First-principles data

[DFT (PBE)] PtAuCu2Zn4 (Pmmm, No. 47): near-Fermi-level density of states (DOS, window half-width ≈ 0.2 eV) = 0.275 states/eV per atom
[PET-OMAD-S (machine-learned potential)] CuPt-ordered InGaAs2, -0.5% (0001) biaxial strain (remark: without LO-TO splitting): maximum zone-center phonon frequency (no LO-TO splitting) = 241 cm^-1
[PET-OMat-S (machine-learned potential)] WPt (P4/mmm), -4.5% uniaxial strain along [110]: atomic volume = 15.5 A^3/atom
[DFT (PBE)] NbCrN2 (P-6m2, No. 187): net magnetization = 0.19 μB/atom
[PET-MAD-S 1.6 (machine-learned potential)] SnGe2S3 (P-3m1): lowest zone-center optical phonon frequency (negative if imaginary) = -120.3 cm^-1
[WC] B11 TiAg (remark: doubtful): near-Fermi-level density of states (DOS, window half-width ≈ 0.2 eV) = 0.499 states/eV per atom, mean Fermi speed = 3.594 10⁵ m/s
[DFT (PBE)] antiperovskite Sc3BIn: atomic volume = 20.6 A^3/atom; vs experiment: volume 18.96 Å³/atom (diffraction)
[DFT (PBEsol)] Hf2TiSiO8 (I-4m2, No. 119): E_f = -3.31 eV per atom